Calculated properties

Crystal, Symmetry, System, Method, Remark, V/N [Å³ per atom], expt.
matlockite-type SrFBr, P4/nmm, -, DFT-HSE06, -, 22.2, -
tetragonal Fe2B, "I4/mcm, tetragonal", -, SOGGA, -, 8.6, volume = 9.24 Å³/atom (diffraction)
Mg4Zn4S5Se3, "P3m1, trigonal", -, PET-MAD-S 1.6 (machine-learned potential), -, 22.3, -
niobium vanadium nitride NbVN2, "Pmm2, orthorhombic", "(3,3) superlattice", AM05, -, 9.5, -
SnTi2Se6, R-3, -, rVV10, -, 24.2, -
ordered In0.2Ga0.8P, "R3m, rhombohedral", uniaxially strained by -2% along [0001], DFT-r2SCAN, -, 21.1, -
ruthenium gold fluoride RuAuF6, "R-3, rhombohedral", -, MACE-MPA-0 (machine-learned potential), not the ground state, 15.6, -
ordered Y2Mg0.5Zn0.5, "P4/mmm, tetragonal", -, DFT-PBEsol, -, 26.6, -
Al3BN2P2, P-4m2, +2.4% biaxial strain in the (001) plane, DFT-PBEsol, -, 13.1, -
intermetallic Cu3PtGa4, "P4/mmm, tetragonal", -, DFT-PBEsol, -, 13.7, -
BaMgCd, P-6m2, -, DFT-HSE06, -, 35.8, -
Li7TaO6, R3, -2.4% uniaxial strain along [0001], AM05, -, 9.2, -